Compound, Symmetry, Method, Cell volume per atom [A^3/atom], experiment
Al2SnSi2 (aluminum tin silicide), Pmma, r2SCAN, 20.7, -
ThTcSi (thorium technetium silicide), P4/nmm, r2SCAN, 21.0, -
B2SO6, C2, HSE06, 9.2, -
AgCdCr2V2Se8, Imm2, r2SCAN+rVV10, 21.9, -
Sc2SiTe5, P2/m, r2SCAN+rVV10, 30.4, -
VAuSb (vanadium gold antimonide), P4/nmm, r2SCAN+rVV10, 19.2, -
ZrPdB (zirconium palladium boride), Cmmm, r2SCAN, 15.1, -
TiTa3N6 (titanium tantalum nitride), C2/m, r2SCAN, 11.8, -
Cs3Eu2F9 (cesium europium fluoride), P-3m1, r2SCAN+rVV10, 21.6, -
Mn2Ni, Immm, r2SCAN, 13.1, -
TiW intermetallic, Fd-3m, BEEF-vdW, 16.2, -
Cu4Bi2O (copper bismuth oxide), P2_1, r2SCAN+rVV10, 18.0, -
FeScSb2O6, Immm, r2SCAN+U+rVV10, 14.4, -
Mn2TiAl, Fm-3m, r2SCAN, 14.1, -
Cs3As7, F-43m, HSE06, 100.5, Cs3As7 (Pbca): volume 36.98 Å³/atom (diffraction)
TiCr2Ir3 intermetallic, P2/c, r2SCAN, 14.1, -